| formula | symmetry | system | theory | remark | result | observed |
|---|---|---|---|---|---|---|
| cementite-type trinickel carbide | - | ε_[001] = +1.2%, uniaxial | r2SCAN | - | lattice parameter a 4.879 Å; unit cell dimension b 6.682 Å; cell length c 4.485 Å; density 8.545 g/cm^3; average nearest-neighbor distance 1.925 Å; shortest bond length from Ni to its first coordination sphere 1.909 Å | unstrained Ni3C (R-3c): density 7.957 g/cm³ (298 K) |
| CsLu2CAs | P4mm | - | PBEsol | - | electron effective mass m* 1.64 m0 | - |
| CTiO4 | Cmmm | - | SCAN | - | ΔHf -1.14 eV/atom | - |
| Ga2PSb | P-4m2 | - | LDA | - | bulk elastic modulus 69 GPa | - |
| HfZrSnS6 | - | free-standing 2D crystal, -1.2% in-plane biaxial strain | HSE06 | - | calculated bandgap energy 1.53 eV | - |
| Mn3ZnN | Pm-3m | biaxially strained by -3% in the (001) plane, cell otherwise fixed | PBE | - | average DOS within approximately ±0.2 eV of the Fermi level 0.764 states/eV per atom; spin polarisation near the Fermi level -13.53 %; maximum atom-resolved spin moment 1.315 Bohr magnetons | unstrained Mn3ZnN (cubic, Pm-3m): ordered moment 1 μB (for Mn, 4.2 K, Mn II site) |
| Y2Cl3Br3 | Pm | keeping the La2Cl3Br3 lattice | HSE06 | - | calculated bandgap energy 4.85 eV | - |
| 3C-carborundum | F-43m | +1.5% isotropic strain within the (001) plane | PBE | - | calculated minimum direct energy gap 4.493 eV | unstrained SiC (3C, F-43m): smallest direct gap 6.0 eV (298 K) |
| In5AlN6 | Cm | ε_[100] = +2.25%, uniaxial | PET-OMAD-S (machine-learned potential) | - | average volume per atom 14.7 Å³/atom | - |
| EuCoZn12 | Fm-3c | - | PBE+U | - | average volume per atom 16.2 Å³/atom | - |
| SiO2 | P6222 | -2.4% biaxial strain in the (10-10) plane | optB88-vdW | - | average volume per atom 13.7 Å³/atom | unstrained SiO2 (P6222): volume 13.23 Å³/atom (diffraction) |
| ZrHf2Nb2N5 | Imm2 | - | PET-OMat-S (machine-learned potential) | - | average volume per atom 11.5 Å³/atom | - |
| GaInBN3 | P3m1 | - | HSE06@PBE | - | calculated bandgap energy 1.81 eV | - |
| Li4GeCO6 | C2 | at 16 GPa | mBJ | - | harmonic average of the effective mass of holes over crystal directions 1.862 m0 | - |
| tetragonal zirconium oxide sulfide | - | ε_[110] = -1%, uniaxial | PBE0 | - | calculated minimum direct energy gap 2.202 eV | - |
| KPb2Br5 | I4/mcm | - | r2SCAN | - | harmonic average of the effective mass of holes over crystal directions 1.403 m0 | - |
| NaMn4Co3O12 | Im-3 | - | PBE+U | - | net magnetic moment μ 1.00 μB per atom | - |
| Ti2N2O | Cc | - | HSE06 | - | calculated minimum direct energy gap 2.473 eV | - |
| Al2AsSb | R3m | +3.6% shear strain between [0001] and [1-100] | PBEsol+D3(BJ) | without LO-TO splitting | top zone-centre optical mode 371 cm-1 | - |
| TaRuRhAl | P4mm | keeping the TaRuCoAl lattice | PBEsol | - | in-plane ρλ product 6.692 10⁻¹⁶ Ω m²; product of resistivity and electron mean free path along the c direction 48.88 10⁻¹⁶ Ω m² | - |
| MnI2 | - | sheet, +2% uniaxial strain along a shortest lattice vector | PBEsol | - | in-plane lateral strain -0.593 % | - |
| In4Ga4P5As3 | Cm | ε_[010] = +0.8%, uniaxial | PBE+D3(BJ) | - | calculated bandgap energy 0.49 eV | - |
| In2Al2GaP5 | C2 | - | GFN1-xTB (tight binding) | without LO-TO splitting | top zone-centre optical mode 400 cm-1 | - |
| K4Ag2AsBi | Amm2 | +1.5% isotropic strain within the (001) plane | PBEsol | - | lattice parameter a 6.229 Å; unit cell dimension b 10.44 Å; cell length c 7.994 Å; density 4.190 g/cm^3; average nearest-neighbor distance 3.030 Å; shortest bond length from Ag to its first coordination sphere 2.520 Å | - |
| alpha-tin(II) oxide | P4/nmm | +0.8% isotropic strain within the (001) plane | revPBE+D3(BJ) | - | average volume per atom 17.7 Å³/atom | unstrained SnO (P4/nmm): volume 17.46 Å³/atom (diffraction) |
| Pb2HfTiO6 | P4mm | - | MACE-MPA-0+D3(BJ) (machine-learned potential) | without LO-TO splitting | top zone-centre optical mode 738 cm-1 | - |
| bcc vanadium metal | - | - | WC | - | average DOS within approximately ±0.2 eV of the Fermi level 1.725 states/eV per atom; Fermi-surface average of vF 4.056 10⁵ m/s | - |
| Ba3Zr2S4Te3 | I4mm | pressure: 2 GPa | PET-OMAD-S (machine-learned potential) | - | average volume per atom 29.4 Å³/atom | - |
| WHfS3Se | P3m1 | - | PBE | doubtful: it includes the strain energy of another functional's geometry | ΔHf -0.99 eV/atom | - |
| fluorite-type CoSi2 | Fm-3m | -0.8% biaxial strain in the (001) plane | PET-MAD-S 1.6 (machine-learned potential) | - | strain energy per atom 1.149 meV atom⁻¹; average in-plane stress (tensile positive) -1.625 GPa | - |
| In3Sn | Cmmm | -1.5% isotropic strain within the (010) plane | LDA | doubtful | strain energy per atom 3.467 meV atom⁻¹ | - |
| Bi2S3 (bismuth sulphide) | - | free-standing 2D crystal, +2% in-plane biaxial strain | PBEsol | - | lowest optical-branch frequency at the BZ center (negative for an imaginary mode) 31.94 cm-1 | - |